Computed values

According to optB88-vdW, LaF₂I [R3̄m] has a calculated electronic band gap of 2.8 eV.

At the LDA level, CO₂ [Pbcn] (at 4.5 GPa) shows a calculated electronic band gap of 6.7 eV.

At the LDA level, GeClBr [C2/m] shows a mh* (harmonic average over directions) of 1.690 m0.

At the BLYP level, CdGeP₂ [P4̄m2] shows a formation energy per atom of -0.1 eV atom⁻¹. In the lab, CdGeP2 (I-42d) shows a formation enthalpy of -97.2 kJ/mol.

At the PBEsol level, Sn5S4Se [I4/m] shows a volume per atom of 24 Å3/atom.

According to PBEsol, ordered Hg₀.₄Mg₀.₆S₀.₂Se₀.₈ [R3m] has a volume per atom of 27 Å3/atom.

At the r2SCAN level, Ga₂In₂N₃As [P3m1] shows a D(E) averaged from about 0.2 eV below to about 0.2 eV above EF of 0.069 states/eV per atom.

According to RPA@r²SCAN, tungsten cobalt platinum silicide (W₂CoPtSi₂) [R3̄m] has a formation energy per atom of 0.4 eV atom⁻¹.

At the r2SCAN level, Ba2Mg6SnSi2 [Cm] shows a formation energy per atom of -0.3 eV atom⁻¹.

At the MACE-MPA-0 (machine-learned potential) level, SrAg3Al2 [P6/mmm] shows a volume per atom of 21 Å3/atom.

At the HSE06 level, BaBiBS4 [C2/m] shows a calculated electronic band gap of 2.8 eV. Experiment gives it a band gap of 2.34 eV (experimental value quoted from Geng et al.).

At the rVV10 level, C₅H₈BrIN₂OTe [P1̄] (remark: doubtful) shows an electron effective mass of 3.93 m0.